{"compound": "LiPdSiY", "space_group": "F-43m, cubic", "method": "PBEsol+DMFT", "largest lasting moment of a d shell in the paramagnet [μB]": 0.012, "largest instantaneous moment of a d shell [μB]": 0.779}
{"compound": "Co4N", "space_group": "Pm-3m", "system": "-1.5% biaxial strain in the (111) plane", "method": "AM05", "net magnetic moment [μB per atom]": 1.22}
{"compound": "K2PSbSn2", "space_group": "P3m1, trigonal", "method": "MACE-MPA-0 (machine-learned potential)", "volume [Å³ per atom]": 32.9}
{"compound": "Bi2Ga2In3", "space_group": "C2/m, monoclinic", "method": "DFT (PBEsol)", "density of states within about 0.2 eV of the Fermi level [states/eV per atom]": 0.425}
{"compound": "Ba2CaNa3P2Sb", "space_group": "Amm2, orthorhombic", "method": "MACE-MPA-0 (machine-learned potential)", "transverse speed of sound in a polycrystal [km/s]": 2.431, "elastic Debye temperature [K]": 262.2}
{"compound": "Cu2LaO2ScTe2", "space_group": "P4mm, tetragonal", "system": "on the lattice of YScCu2O2Te2", "method": "HSE06 hybrid DFT", "calculated smallest direct gap [eV]": 1.988}
{"compound": "L12 FePd3", "system": "at 10 GPa", "method": "DFT (PBEsol)", "net magnetic moment [μB per atom]": 1.08, "measured": "FePd3 (Cu3Au type, Pm-3m) at ambient pressure: saturation moment per atom 1.09 μB (0 K, ordered state)"}
{"compound": "Ga2N3Sc", "space_group": "Imm2, orthorhombic", "method": "DFT (PBEsol)", "elastic Debye temperature [K]": 507.8}
{"compound": "CaZn2Al2", "space_group": "P4/mmm", "method": "HSE06 hybrid DFT", "calculated band gap [eV]": 0.00}
{"compound": "Sr2CuO2Br", "space_group": "R-3m", "method": "DFT (PBEsol)", "calculated band gap [eV]": 2.43}
{"compound": "Al2As3In4NSb2", "space_group": "Pm, monoclinic", "method": "DFT (PBEsol)", "formation energy [eV per atom]": -0.06}
{"compound": "As3Ga2In2P", "space_group": "R3m, rhombohedral", "system": "at 4 GPa", "method": "PET-OMAD-S (machine-learned potential)", "volume [Å³ per atom]": 23.4}
{"compound": "AlAsSeSi", "space_group": "P3m1, trigonal", "method": "optB88-vdW", "remark": "without LO-TO splitting", "highest zone-center phonon frequency [cm⁻¹]": 489}
{"compound": "SrLa3Al8", "space_group": "P3m1", "method": "PET-MAD-S 1.6 (machine-learned potential)", "volume [Å³ per atom]": 22.8}
{"compound": "HfCoZn", "space_group": "Cmcm", "system": "+1.5% uniaxial strain along [100]", "method": "r2SCAN meta-GGA", "density of states within about 0.2 eV of the Fermi level [states/eV per atom]": 0.494, "energy relative to the unstrained cell [meV/atom]": 1.574, "uniaxial stress, positive in tension [GPa]": 2.400}
{"compound": "Ga3InNAs3", "space_group": "Amm2", "method": "HSE06 hybrid DFT", "density of states within about 0.2 eV of the Fermi level [states/eV per atom]": 0.131}
{"compound": "Zn2Ge2PAs3", "space_group": "C2", "method": "TASK", "remark": "doubtful", "mean electron effective mass [electron masses]": 0.22}
{"compound": "AlGa2N2P", "space_group": "P3m1, trigonal", "method": "PET-OMAD-S (machine-learned potential)", "volume [Å³ per atom]": 13.7}
{"compound": "Cd3MgSe2Te2", "space_group": "Cmm2, orthorhombic", "method": "PBEsol+D3", "formation energy [eV per atom]": -0.49}
{"compound": "GeNaSb", "space_group": "R3m, rhombohedral", "method": "vdW-DF", "lowest optical phonon at the zone centre (negative if imaginary) [cm⁻¹]": 83.95}
{"compound": "Al2InN3", "space_group": "Cmc21, orthorhombic", "method": "DFT-LDA", "calculated band gap [eV]": 2.33}
{"compound": "Al3BW8", "space_group": "P422, tetragonal", "method": "r2SCAN meta-GGA", "density of states within about 0.4 eV of the Fermi level [states/eV per atom]": 0.591}
{"compound": "trilithium nitride (Li3N)", "space_group": "Pm-3m, cubic", "system": "-1% uniaxial strain along [001]", "method": "vdW-DF-cx", "energy relative to the unstrained cell [meV/atom]": 0.527, "uniaxial stress, positive in tension [GPa]": -1.095}
{"compound": "CrCu4", "space_group": "C2/m, monoclinic", "method": "vdW-DF3-opt1", "density of states within about 0.4 eV of the Fermi level [states/eV per atom]": 0.656}
{"compound": "Ti3Ir2NiGa2Al", "space_group": "Amm2", "method": "HISS", "density of states within about 0.2 eV of the Fermi level [states/eV per atom]": 0.083}
{"compound": "Ba3InO", "space_group": "Pm-3m, cubic", "method": "HSE06 hybrid DFT", "bulk modulus [GPa]": 33}
{"compound": "2H-elemental silicon", "method": "DFT-LDA", "volume [Å³ per atom]": 19.7, "measured": "Si (Fd-3m): volume 20.02 Å³/atom (298 K, diffraction)"}
{"compound": "Mg5Se3Te3Zn", "space_group": "R3, rhombohedral", "method": "DFT-LDA", "mean electron effective mass [electron masses]": 0.16}
{"compound": "CuIn2Zn", "space_group": "P63/mmc, hexagonal", "system": "on the lattice of IrZnIn2", "method": "r2SCAN meta-GGA", "remark": "doubtful", "density of states within about 0.2 eV of the Fermi level [states/eV per atom]": 0.276}
{"compound": "delta-Al3Pd2", "method": "HSE06 hybrid DFT", "volume [Å³ per atom]": 15.9}
{"compound": "AlBaSr2", "space_group": "P4mm, tetragonal", "method": "r2SCAN meta-GGA", "volume [Å³ per atom]": 45.6}
{"compound": "Ti3Fe", "space_group": "Immm", "method": "r2SCAN+rVV10", "formation energy [eV per atom]": -0.09}